Computed values

Task: estimate the HSE06 result for AuNiSn4 (space group P4/mmm).
Answer: theoretical VBM–CBM gap 0.0 eV

Q: What does HSE06 give for CdBeO$_{2}$ (space group I$\bar{4}$2d) (P = 1.5 GPa)?
A: The theoretical VBM–CBM gap is 2.9 eV.

Q: What does r2SCAN-L give for Hf$_{4}$SbC$_{2}$As (space group P$\bar{6}$m2)?
A: The theoretical VBM–CBM gap is 0.0 eV.

Task: estimate the SCAN result for InZnPtTi (space group F$\bar{4}$3m).
Answer: theoretical VBM–CBM gap 0.0 eV

Task: estimate the HSE06 result for Ni$_{3}$Pd$_{2}$CrP$_{3}$ (space group Amm2).
Answer: theoretical VBM–CBM gap 0.0 eV

Q: What does rev-vdW-DF2 give for TiSiC$_{2}$ (space group R3m) (+2% (0001) biaxial strain)?
A: The theoretical VBM–CBM gap is 1.0 eV.

When TlInTe2 (I4/mcm) is measured, the band gap is 0.86 eV (indirect).
Task: estimate the GW (G₀W₀@HSE06) result for TlInTe2 (space group I-4m2).
Answer: theoretical VBM–CBM gap 1.1 eV

Q: What does HSE06 give for Sr$_{3}$Na$_{3}$AsSb$_{2}$ (space group P$\bar{6}$2m) (P = 3 GPa)?
A: The theoretical VBM–CBM gap is 1.7 eV.

Q: What does r²SCAN give for AlAgRb$_{2}$Br$_{6}$ (space group Fm$\bar{3}$m) (cell parameters taken from Rb$_{2}$AgAlCl$_{6}$)?
A: The theoretical VBM–CBM gap is 1.8 eV.

Q: What does LDA give for CuO (space group P4$_{2}$/mmc) (+2.4% axial strain along [001] at fixed cross-section)?
A: The theoretical VBM–CBM gap is 0.0 eV.

Q: What does HSE06 give for WSn$_{3}$S$_{2}$Se$_{3}$ (space group P3m1)?
A: The theoretical VBM–CBM gap is 0.0 eV.

Task: estimate the DD-r2SCANH result for Co2P2SeS (space group P21).
Answer: theoretical VBM–CBM gap 1.5 eV

Q: What does HSE06 give for IrCu3 (space group Pm-3m)?
A: The theoretical VBM–CBM gap is 0.0 eV.

As measured, N2 (Pa-3) has an optical gap of 8.5 eV (film, 6 K, VUV absorption).
Q: What does HSE06+D3 give for N (space group P6$_{3}$/mmc) (remark: doubtful: two programs disagree under rev-vdW-DF2)?
A: The theoretical VBM–CBM gap is 9.2 eV.

Q: What does HISS give for Hf3ZrO2S2 (space group P3m1)?
A: The theoretical VBM–CBM gap is 0.0 eV.

Task: estimate the HISS+SOC result for LaInZnSn (space group Pmmm).
Answer: theoretical VBM–CBM gap 0.0 eV

Q: What does evGW0@r2SCAN give for Ca$_{2}$Ba$_{2}$SiGeO$_{8}$ (space group Pm)?
A: The theoretical VBM–CBM gap is 6.6 eV.

Q: What does PBEsol give for TeS (space group P1)?
A: The theoretical VBM–CBM gap is 0.6 eV.

Task: estimate the HSE06 result for AuCuBa$_{2}$ (space group P6$_{3}$/mmc).
Answer: theoretical VBM–CBM gap 0.0 eV

Q: What does HSE06 give for ZnYLaCa (space group I4/mmm)?
A: The theoretical VBM–CBM gap is 0.0 eV.

Q: What does optB88-vdW give for In2Ga2AsP2Sb (space group P2) (-1% biaxial strain in the (100) plane)?
A: The theoretical VBM–CBM gap is 0.0 eV.

Q: What does HSE06 give for B$_{3}$N$_{2}$P (space group C222) (P = 3 GPa)?
A: The theoretical VBM–CBM gap is 2.4 eV.

Q: What does HSE06 give for NaYSTe (space group R3m)?
A: The theoretical VBM–CBM gap is 2.0 eV.

Q: What does HSE06 give for AlCu$_{2}$Pt (space group P4/mmm)?
A: The theoretical VBM–CBM gap is 0.0 eV.